With MACE-MPA-0 (machine-learned potential), we obtain for Nb3Ru6AlNi2 in Immm a shear modulus (Hill average) of 78.21 GPa, a Young's modulus (Hill average) of 212.4 GPa, a Poisson's ratio (Hill average) of 0.358, a longitudinal speed of sound in a polycrystal of 6.000 km/s, a transverse speed of sound in a polycrystal of 2.822 km/s and an elastic Debye temperature of 387.8 K.

With LDA, we obtain for Fe$_2$AgSbTe$_4$ in #121 (remark: not the ground state; doubtful: it includes the strain energy of another functional's geometry) a formation energy of 0.4 eV per atom.

With r2SCAN, we obtain for Pd$_2$PTe$_3$ in #164 a bulk modulus of 45 GPa.

Calculations on ZnMnCaF$_6$ in #149 with MACE-MPA-0 (machine-learned potential) yield a lowest optical phonon at the zone centre (negative if imaginary) of 96.28 cm⁻¹.

Measurements on AgAlSe2 (I-42d) find a volume of 23.83 Å³/atom (diffraction). Calculations on silver aluminium diselenide in #160 with PBEsol+D3(BJ) yield a volume of 24 Å³ per atom.

Calculations on BiSn$_2$Zn$_2$AsSb$_2$ in #1 with PBEsol yield a computed band gap of 0.0 eV.

Calculations on Cr4AlN3 in P63/mmc with r2SCAN+rVV10 (remark: doubtful: it includes the strain energy of another functional's geometry) yield a formation energy of -0.6 eV per atom.

Calculations on AlFe$_2$Ta in #123 (using the VFe$_2$Al cell parameters) with HSE06 yield a computed band gap of 0.0 eV.

Calculations on Ni$_3$CuIr$_4$ in #2 with r2SCAN yield a density of 16.44 g/cm³, a mean distance to the nearest neighbour of 2.561 Å, a lattice constant a of 5.338 Å, a lattice constant b of 6.177 Å and a lattice constant c of 6.182 Å.

With r2SCAN, we obtain for Sn$_4$Ge$_{10}$SiC in #1 (under biaxial strain of -2.25% in the (001) plane, other dimensions fixed) a mean distance to the nearest neighbour of 2.323 Å, a shortest distance from C to its first shell of neighbours of 2.020 Å and a longest distance from C to its first shell of neighbours of 2.241 Å.

With MS1, we obtain for Bi2STeH2 in P-3m1 a density of states within about 0.2 eV of the Fermi level of 0.088 states/eV per atom.

Calculations on Zn$_4$Mg$_3$Se$_7$ in #160 with HSE12 yield a volume of 24 Å³ per atom.